Computed values

Q: What does PET-MAD-S 1.6 (machine-learned potential) give for ordered Ga0.5Al0.5As0.5Sb0.5 in #156 (under uniaxial strain of +2.4% in the [1-100] direction) (remark: without LO-TO splitting)?
A: The highest phonon wavenumber at q = 0 (without LO–TO splitting) is 352 1/cm.

Q: What does PBEsol+SOC give for Sn2HF in P-4m2 (at 6 GPa)?
A: The DOS near EF (about ±0.2 eV) is 0.320 states/eV per atom and the mean Fermi velocity ⟨vF⟩ is 7.457 10⁵ m/s.

Q: What does r²SCAN+rVV10 give for Mo2Nb in #164?
A: The DOS near EF (about ±0.2 eV) is 0.514 states/eV per atom.

Q: What does revTPSS give for NiCoAl in #156 (lattice fixed to that of FeCoNi)?
A: The DOS near EF (about ±0.2 eV) is 1.037 states/eV per atom, the mean Fermi velocity ⟨vF⟩ is 2.717 10⁵ m/s, the near-EF spin polarization is -58.06 % and the maximum atom-resolved spin moment is 1.256 Bohr magnetons.

Task: estimate the PBEsol result for InCo2Sb in #4.
Answer: enthalpy of formation 0.1 eV atom⁻¹

Q: What does HSEsol give for GeTiO4 in #149 ((0001)-plane biaxial strain: +1%)?
A: The calculated VBM–CBM gap is 5.6 eV.

Task: estimate the PBEsol result for Be3CdSSe3 in #160.
Answer: C13 47.23 GPa, C33 134.9 GPa, C44 32.39 GPa, isotropic Poisson ratio (VRH) 0.292, vL (polycrystal) 5.187 km s⁻¹ and aggregate shear-wave velocity VS 2.811 km s⁻¹

Task: estimate the PBE+D3 result for AgLuRb2I6 in #225 (lattice fixed to that of K2LuAgI6).
Answer: me* 0.22 m_0

Q: What does PBEsol give for TaInSe4 in #65 (lattice fixed to that of BiTaSe4)?
A: The calculated VBM–CBM gap is 0.0 eV.

Q: What does PBE give for W2MoS9 in #65 (at 4 GPa)?
A: The DOS near EF (about ±0.4 eV) is 0.634 states/eV per atom.

Q: What does r2SCAN give for Sc2TiLa3O9 in #65 (lattice fixed to that of La3TiAl2O9)?
A: The calculated VBM–CBM gap is 0.0 eV.

Task: estimate the PET-MAD-S 1.6 (machine-learned potential) result for wurtzite AlN in P63mc (-2.4% biaxial strain in the (10-10) plane).
Answer: atomic volume 10 Å³/atom
Experimentally, unstrained AlN (P63mc) has a volume of 10.43 Å³/atom (diffraction).

Task: estimate the HSE06 result for AuI in P63mc.
Answer: calculated VBM–CBM gap 0.3 eV

Q: What does HSE06 give for a two-dimensional crystal of PtSnS4 (lattice fixed to that of SnPtSe4)?
A: The calculated smallest valence-to-conduction band gap at the same k-point is 2.553 eV.

Q: What does PBEsol give for Mg6SeTe5 in #65 ((001)-plane biaxial strain: +1.6%) (remark: without LO-TO splitting)?
A: The highest phonon wavenumber at q = 0 (without LO–TO splitting) is 211 1/cm.

Task: estimate the PBE result for AlFeY2O6 in #225.
Answer: enthalpy of formation -2.7 eV atom⁻¹